Simulation summary

Calculations on trigonal K2C6(CN) (space group P3m1, trigonal) with r2SCAN yield a V/N of 15.2 Å^3/atom.
With r2SCAN+U, we obtain for monoclinic FeO2 (iron dioxide) (space group C2/m, monoclinic) a V/N of 11.0 Å^3/atom. Experimentally, FeO2 (P1) has a volume of 14.21 Å³/atom (diffraction).
With r2SCAN, we obtain for orthorhombic Mo3O8 (space group Cmmm, orthorhombic) a V/N of 13.3 Å^3/atom.
Calculations on Ta4Co4AlGe3 (space group P-43m) with r2SCAN yield a V/N of 15.3 Å^3/atom.
With r2SCAN, we obtain for orthorhombic Cs4Zn5BeTe8 (space group I222, orthorhombic) a V/N of 34.5 Å^3/atom.
With r2SCAN, we obtain for trigonal Sc3Pt2AuSnSb2 (space group P3m1, trigonal) a V/N of 21.7 Å^3/atom.
With r2SCANh, we obtain for rhombohedral Ca6La6ScAl12Hf6SbO48 (space group R-3, rhombohedral) a V/N of 12.6 Å^3/atom.
With r2SCAN, we obtain for hexagonal NaBO2 (sodium metaborate) (space group P63/m, hexagonal) a V/N of 13.0 Å^3/atom. As measured, NaBO2 (R-3c) has a volume of 11.08 Å³/atom (diffraction).
Calculations on SnP (space group I4mm) with PBEsol yield a V/N of 21.7 Å^3/atom.
With r2SCAN, we obtain for Sn2GeSi (space group I-42d) a V/N of 27.9 Å^3/atom.
With r2SCAN, we obtain for cubic Gd3PS3 (space group Pm-3m, cubic) a V/N of 25.2 Å^3/atom.
With r2SCAN+rVV10, we obtain for hexagonal Mg2ScS3 (space group P63/mmc, hexagonal) a V/N of 17.6 Å^3/atom.